First-principles data

intermetallic Sr2Co17 (R-3m) was studied in PBE, where its density equals 7.73 g/cm³, its energy above competing phases equals 109 meV/atom, its cohesive energy equals 4.55 eV/atom and its states at Fermi level equals 1.06 per eV per atom. Within HSE06, Ra2LaPaO6 (R-3) is found to have a calculated least direct gap of 5.26 eV. MnWCl7 (P42/mmc) was studied in r2SCAN+rVV10, where its largest atomic moment equals 4.29 μB, its magnetisation equals 0.00 T and its lead of parallel spins over the best other order equals -7 meV per magnetic atom. CaMn2PtO6 (Cmmm) was studied in r2SCAN+U, where its density equals 6.72 g/cm³ and its states at Fermi level equals 0.177 per eV per atom. Within r2SCAN+U, Li4Fe3VO8 (P1) (remark: the magnetic order is undecided) is found to have a net moment of 0.00 μB per atom. K2SO3 (P-3m1) was studied in r²SCAN, where its net moment equals 0.00 μB per atom. GaLiSSe (P21/c) was studied in PBE, where its volume equals 22.8 Å³ per atom. antiperovskite InLu3N (Pm-3m) was studied in PBE, where its energy of formation equals -0.96 eV per atom. La2Lu4O9 (lanthanum lutetium oxide) (C2/m) was studied in r²SCAN, where its energy of formation equals -3.72 eV per atom. Within r2SCAN+rVV10, RbAgSe (P4/nmm) is found to have a net moment of 0.00 μB per atom. C15 Fe2Y was studied in PBE, where its net moment equals 1.05 μB per atom. When it is measured, the saturation moment per atom is 1 μB (10 K, saturation magnetisation). CsGaTe2 (cesium gallium telluride) (C2/c) was studied in r2SCAN+rVV10, where its density equals 4.87 g/cm³, its energy above competing phases equals -63 meV/atom and its cohesive energy equals 3.08 eV/atom.